Task: estimate the GGA-PBEsol result for zincblende BeTe (-1% uniaxial deformation along [111]).
Answer: volume 22 Å³ per atom

Q: What does GGA-PBEsol give for alpha′-Ag3In?
A: The lattice constant a is 4.140 Å, the density is 10.26 g/cm³ and the mean distance to the nearest neighbour is 2.927 Å.
In the lab, it shows a = 4.144 Å (diffraction).

Task: estimate the SevenNet-0 (machine-learned potential) result for A15 Nb3Os (space group Pm-3n).
Answer: volume 17 Å³ per atom
As measured, it has a volume of 16.93 Å³/atom (diffraction).

Q: What does GGA-PBEsol give for In (space group I4/mmm) (+1% biaxial strain in the (001) plane)?
A: The density is 7.393 g/cm³, the mean distance to the nearest neighbour is 3.276 Å and the strain normal to the (001) plane is -1.230 %.
In the lab, unstrained In (distorted fcc, I4/mmm) shows a density of 7.3 g/cm³.

Q: What does PET-MAD-S 1.6 (machine-learned potential) give for WIr2Ag (space group P4/mmm)?
A: The volume is 15 Å³ per atom.

Q: What does LDA give for AlNbRu2 (space group Fm-3m)?
A: The formation energy is -0.6 eV per atom.

Q: What does AM05 give for CdZn2S3 (space group I-4m2)?
A: The computed smallest direct gap is 1.601 eV.

Task: estimate the PET-OMAD-S (machine-learned potential) result for OSSn (space group P2_13).
Answer: bulk modulus 106 GPa

Q: What does GGA-PBEsol give for β-N3Na?
A: The lattice constant a is 3.637 Å, the lattice constant c is 15.26 Å, the density is 1.853 g/cm³, the mean distance to the nearest neighbour is 1.513 Å, the shortest distance from N to its first shell of neighbours is 1.183 Å and the longest distance from N to its first shell of neighbours is 1.183 Å.
Experiment gives N3Na (R-3m) a = 3.63, c = 15.2 Å (NaHF2 type, hexagonal axes) and a density of 1.85 g/cm³ (298 K).

Task: estimate the WC result for cubic CNb.
Answer: density of states within about 0.4 eV of the Fermi level 0.359 states/eV per atom

Q: What does LDA give for Cu2NiPt (space group F-43m)?
A: The magnetic moment is 0.0 μB per atom.

Q: What does GGA-PBEsol give for 2H-SiC (space group P63mc)?
A: The shear modulus (Hill average) is 184.7 GPa, the Young's modulus (Hill average) is 434.2 GPa, the elastic constant C11 is 504.3 GPa, the elastic constant C12 is 111.0 GPa and the elastic constant C13 is 57.40 GPa.
Measurements on SiC (phase not stated) find a shear modulus of 181 GPa (sublimed, 3.157 g/cm3) and a Young's modulus of 420 GPa (ceramic).

Q: What does PET-OMat-S (machine-learned potential) give for TiSiO4 (space group I-4m2)?
A: The elastic constant C44 is 85.36 GPa, the Poisson's ratio (Hill average) is 0.310, the longitudinal speed of sound in a polycrystal is 9.268 km/s, the transverse speed of sound in a polycrystal is 4.865 km/s and the elastic Debye temperature is 743.4 K.

Task: estimate the GGA-PBEsol result for rhombohedral Sb (space group R-3m) (ε_biax = +1% in the (0001) plane).
Answer: lattice constant a 4.365 Å, lattice constant c 10.96 Å, density 6.706 g/cm³, mean distance to the nearest neighbour 2.937 Å, shortest distance from Sb to its first shell of neighbours 2.937 Å and longest distance from Sb to its first shell of neighbours 3.311 Å
Measurements on unstrained Sb (A7, R-3m) find a = 4.307, c = 11.273 Å (299 K). Measurements on unstrained Sb (R-3m) find a density of 6.7 g/cm³ (cast).

Q: What does Stillinger-Weber (force field) give for cubic TeZn?
A: The volume is 28 Å³ per atom.
As measured, it has a volume of 28.08 Å³/atom (diffraction).

Task: estimate the GGA-PBEsol result for AgAlS2 (space group P3m1) (+0.75% uniaxial deformation along [0001]).
Answer: transverse speed of sound in a polycrystal 2.820 km/s and elastic Debye temperature 358.9 K

Q: What does GGA-PBEsol give for tetragonal C2La (space group I4/mmm)?
A: The density of states within about 0.2 eV of the Fermi level is 0.336 states/eV per atom, the mean Fermi velocity is 7.353 10⁵ m/s, the Drude plasma energy (mean over directions) is 5.758 eV, the Drude plasma energy (in the basal plane) is 5.349 eV, the Drude plasma energy (along c) is 6.500 eV and the resistivity times mean free path, ρλ (mean over directions) is 12.35 10⁻¹⁶ Ω m².

Task: estimate the GFN1-xTB (tight binding) result for fluorite-type CoSi2.
Answer: lowest optical phonon at the zone centre (negative if imaginary) 307.5 cm⁻¹

Task: estimate the PET-MAD-S 1.6 (machine-learned potential) result for AgAuPd2Sn (space group P3m1).
Answer: volume 19 Å³ per atom

Q: What does GGA-PBE give for rocksalt NTi (space group Fm-3m) (+2% uniaxial deformation along [111])?
A: The resistivity times mean free path, ρλ (in the basal plane) is 5.859 10⁻¹⁶ Ω m² and the resistivity times mean free path, ρλ (along c) is 6.286 10⁻¹⁶ Ω m².

Q: What does r²SCAN give for cubic F2Hg (-0.8% uniaxial deformation along [111])?
A: The lattice constant a is 5.561 Å, the density is 9.216 g/cm³, the mean distance to the nearest neighbour is 2.392 Å, the shortest distance from F to its first shell of neighbours is 2.392 Å, the longest distance from F to its first shell of neighbours is 2.413 Å and the mean transverse strain is 0.386 %.
Experimentally, unstrained F2Hg (fluorite type (C1), Fm-3m) has a = 5.55 Å.

Task: estimate the optB88-vdW result for Be2P2Pb (space group P-3m1).
Answer: volume 17 Å³ per atom

Q: What does GW (G0W0 from PBE) give for zinc-blende GaAs (space group F-43m) (+1.5% biaxial strain in the (111) plane)?
A: The computed band gap is 0.6 eV.
Experiment gives unstrained GaAs (F-43m) a band gap of 1.4 eV (300 K).

Q: What does r²SCAN give for Ge2PtRb2 (space group P-3m1)?
A: The density is 4.041 g/cm³, the mean distance to the nearest neighbour is 2.762 Å, the lattice constant a is 5.970 Å, the lattice constant c is 6.807 Å and the mean distance from the Ge site to its first shell of neighbours is 2.181 Å.